Computed values

When undoped Al2S3 (P61) is measured, the band gap is 4.1 eV. A neutral Al vacancy (VAl) (6-fold site) in dialuminum trisulfide (space group No. 12) (60-atom cell) was studied in DD-RSH-CAM, where its theoretical maximum gap around the Fermi energy equals 1.859 eV, its net spin magnetisation per cell equals 3 Bohr magnetons and its maximum atom-resolved spin moment equals 0.457 Bohr magnetons.

Zn-site Li (LiZn) (site 3 of 5) in CdZn<sub>5</sub>Se<sub>3</sub>Te<sub>3</sub> (space group No. 8) (1 in 15) was studied in HSE06, where its theoretical maximum gap around the Fermi energy equals 1.958 eV and its theoretical ε(lowest unoccupied) − ε(highest occupied) equals 0.000 eV.

Within r2SCAN50, neutral Zn on the Cd site (ZnCd) in CdZn<sub>2</sub>SSe<sub>2</sub> (space group No. 119) (30-atom cell) is found to have a theoretical maximum gap around the Fermi energy of 4.692 eV and a theoretical ε(lowest unoccupied) − ε(highest occupied) of 4.692 eV.

Within revPBE0, a neutral In vacancy (VIn) in In<sub>2</sub>GaAlN<sub>4</sub> (space group No. 38) (32-atom cell) is found to have a theoretical maximum gap around the Fermi energy of 0.975 eV, a theoretical ε(lowest unoccupied) − ε(highest occupied) of 0.975 eV, a net spin magnetisation per cell of 3 Bohr magnetons and a maximum atom-resolved spin moment of 0.689 Bohr magnetons.

Experimentally, Cu2CdSnSe4 (I-42m) has a band gap of 0.94 eV (stannite, direct). Within B1WC, stannite Cu2CdSnSe4 (space group I-42m) is found to have a theoretical maximum gap around the Fermi energy of 0.635 eV and a theoretical ε(lowest unoccupied) − ε(highest occupied) of 0.635 eV.

Bi-site Sb (SbBi) in Bi<sub>2</sub>Se<sub>3</sub>O<sub>10</sub> (space group No. 15) (1 in 4) was studied in B3PW91, where its theoretical maximum gap around the Fermi energy equals 5.237 eV and its theoretical ε(lowest unoccupied) − ε(highest occupied) equals 5.237 eV.

Within HISS, neutral Cd on the Cl site (CdCl) in CsScCdCl<sub>6</sub> (space group No. 149) (27-atom cell) is found to have a theoretical maximum gap around the Fermi energy of 2.015 eV, a theoretical ε(lowest unoccupied) − ε(highest occupied) of 1.364 eV, a net spin magnetisation per cell of 1 Bohr magnetons and a maximum atom-resolved spin moment of 0.192 Bohr magnetons.

A neutral Hf vacancy (VHf) (4-fold site) in a sheet of ordered HfS<sub>1.5</sub>Te<sub>0.5</sub> (36-atom cell) was studied in HSE06, where its theoretical maximum gap around the Fermi energy equals 1.022 eV and its theoretical ε(lowest unoccupied) − ε(highest occupied) equals 1.022 eV.

Within HSE06, Se_Ni in orthorhombic BaNiO₂ (space group Cmcm, no. 63) (1 out of 8) is found to have a theoretical maximum gap around the Fermi energy of 3.046 eV and a theoretical ε(lowest unoccupied) − ε(highest occupied) of 3.046 eV.

Ca-site Zr (ZrCa) (site 2 of 3) in breyite (monocalcium silicate) (space group No. 2) (1 in 6) was studied in SCAN0, where its theoretical maximum gap around the Fermi energy equals 5.419 eV, its theoretical ε(lowest unoccupied) − ε(highest occupied) equals 1.735 eV, its net spin magnetisation per cell equals 2 Bohr magnetons and its maximum atom-resolved spin moment equals 1.330 Bohr magnetons.

Within B3LYP, HgZn3S2Se2 (space group P3m1) is found to have a theoretical maximum gap around the Fermi energy of 1.403 eV and a theoretical ε(lowest unoccupied) − ε(highest occupied) of 1.403 eV.

N-site O (ON) (6-fold site) in Mg<sub>3</sub>MnN<sub>3</sub> (space group No. 63) (1 in 12) was studied in DD-PBE0, where its theoretical maximum gap around the Fermi energy equals 0.942 eV, its theoretical ε(lowest unoccupied) − ε(highest occupied) equals 0.942 eV, its net spin magnetisation per cell equals 1 Bohr magnetons and its maximum atom-resolved spin moment equals 2.475 Bohr magnetons.

Within TASK, a neutral O interstitial in O2I (space group P21/c) (24-atom cell) is found to have a theoretical maximum gap around the Fermi energy of 2.417 eV and a theoretical ε(lowest unoccupied) − ε(highest occupied) of 2.417 eV.

Within HSE06, MgCd2Zn3Te6 (space group Pmm2) is found to have a theoretical maximum gap around the Fermi energy of 1.988 eV and a theoretical ε(lowest unoccupied) − ε(highest occupied) of 1.988 eV.

In<sub>2</sub>GaN<sub>3</sub> (space group No. 157) was studied in SCAN0, where its theoretical maximum gap around the Fermi energy equals 2.035 eV and its theoretical ε(lowest unoccupied) − ε(highest occupied) equals 2.035 eV.

Experiment gives undoped SrO (Fm-3m) a band gap of 5.7 eV. Sr-site W (WSr) in rock-salt strontium monoxide (space group No. 225) (1 in 16) was studied in SOGGA11, where its theoretical maximum gap around the Fermi energy equals 2.733 eV and its theoretical ε(lowest unoccupied) − ε(highest occupied) equals 0.000 eV.

F-site O (OF) (site 1 of 2) in trirutile lithium hexafluorotitanate (8.33% O) was studied in GW (G0W0@r2SCAN), where its theoretical maximum gap around the Fermi energy equals 4.675 eV and its theoretical ε(lowest unoccupied) − ε(highest occupied) equals 4.675 eV.

Measurements on undoped SrCu2O2 (tetragonal, I41/amd) find a band gap of 3.3 eV (direct). Sr-site Ti (TiSr) in SrCu<sub>2</sub>O<sub>2</sub> (space group No. 141) (1 in 6) was studied in HSE06 (remark: doubtful), where its theoretical maximum gap around the Fermi energy equals 0.865 eV.

Sn2Ge6SeTe7 (space group P1) was studied in r2SCAN, where its theoretical maximum gap around the Fermi energy equals 0.449 eV and its theoretical ε(lowest unoccupied) − ε(highest occupied) equals 0.449 eV.

Within HSEsol, Sn substituting for Ge in CdZnGeO4 (space group I212121) (1 in 4) is found to have a theoretical maximum gap around the Fermi energy of 2.919 eV and a theoretical ε(lowest unoccupied) − ε(highest occupied) of 2.919 eV.

A neutral Xe interstitial in SrPtTeO6 (space group P312) (27-atom cell) was studied in LDA, where its theoretical maximum gap around the Fermi energy equals 1.733 eV and its theoretical ε(lowest unoccupied) − ε(highest occupied) equals 1.733 eV.

In experiments on Sr2ZnTeO6 (C2/m), the band gap is 4.14 eV (powder, 298 K, diffuse reflectance). Within HSE06, Sr<sub>2</sub>ZnTeO<sub>6</sub> (space group No. 12) is found to have a theoretical maximum gap around the Fermi energy of 3.591 eV and a theoretical ε(lowest unoccupied) − ε(highest occupied) of 3.591 eV.

ordered Sc<sub>0.625</sub>Al<sub>0.375</sub>N (space group No. 99) was studied in rSCAN, where its theoretical maximum gap around the Fermi energy equals 0.616 eV and its theoretical ε(lowest unoccupied) − ε(highest occupied) equals 0.616 eV.

Cl-site F (FCl) (2-fold site) in K<sub>2</sub>PuCl<sub>6</sub> (space group No. 12) (1 in 24) was studied in HSE06 (remark: doubtful), where its theoretical maximum gap around the Fermi energy equals 3.269 eV and its theoretical ε(lowest unoccupied) − ε(highest occupied) equals 3.269 eV.